Calculated properties

compound, symmetry, case, theory, remark, highest-frequency Γ mode without LO–TO splitting [cm-1], experiment
As2 Nb3 P2 Ta1, "Cm, No. 8", -2.4% biaxial strain in the (001) plane, r2SCAN, without LO-TO splitting, 403, -
B2 CoGa, -, +6.75% shear strain between [001] and [110], PBEsol, without LO-TO splitting, 290, -
disodium disulfide, "P-1, No. 2", -, PBEsol, without LO-TO splitting, 445, "NaS (P63/mmc): highest zone-centre phonon = 450 cm⁻¹ (powder, Raman)"
Ba1 Te2 Y1, "R-3m, No. 166", -, MACE-MPA-0 (machine-learned potential), without LO-TO splitting, 129, -
LiBSiS4, I-4, -, SevenNet-l3i5 (machine-learned potential), without LO-TO splitting, 611, -
Ni2 Sc3 Zn1, "P4/mmm, No. 123", +1.2% biaxial strain in the (100) plane, HSE06, without LO-TO splitting, 262, -
W5Mo4, I4/mmm, -1% biaxial strain in the (100) plane, r2SCAN, without LO-TO splitting, 262, -
O1 S2 Sr3, "P-3m1, No. 164", -, SevenNet-l3i5 (machine-learned potential), without LO-TO splitting, 327, -